DFT results

Compound, Space group, System, Functional, Result, experiment
trigonal InAl2N3, P3m1, -, r²SCAN, theoretical lowest direct band-gap energy E_dir 1.592 eV, -
hexagonal tantalum diboride, -, -, r²SCAN, mean atomic volume 9.1 Å³/atom, volume 8.98 Å³/atom (diffraction)
chalcopyrite NaPN2, I-42d, -, GGA-PBEsol, elastic stiffness constant C33 161.7 GPa; elastic stiffness constant C44 116.0 GPa; ν_H 0.237; polycrystalline longitudinal sound velocity 8.885 km/s; polycrystalline transverse sound velocity 5.213 km/s; Debye temperature (elastic) 777.2 K, -
hcp La, P63/mmc, at 2 GPa, r²SCAN+SOC, mean atomic volume 35.2 Å³/atom, La (Fm-3m) at ambient pressure: volume 37.03 Å³/atom (diffraction)
RuCoNiAl3, P4mm, -, GGA-PBEsol, intrinsic resistivity at 300 K 10.0 uOhm cm, -
rhombohedral CsLaS2, R-3m, -, PET-OMAD-S (machine-learned potential), elastic stiffness constant C44 19.93 GPa; ν_H 0.304; polycrystalline longitudinal sound velocity 3.738 km/s; polycrystalline transverse sound velocity 1.984 km/s; Debye temperature (elastic) 209.2 K, -
VNb2CN2, P-6m2, on the lattice of TaNb2CN2, GGA-PBEsol, ρ_ph(300 K) in the ab plane 15.72 uOhm cm; ρ_ph(300 K) along c 111.4 uOhm cm; electron-phonon coupling constant λ 0.257; electronic mean free path at T = 300 K 7.144 nm, -
tetragonal Al3As2Sb, I-4m2, -, PET-OMAD-S (machine-learned potential), mean atomic volume 24.9 Å³/atom, -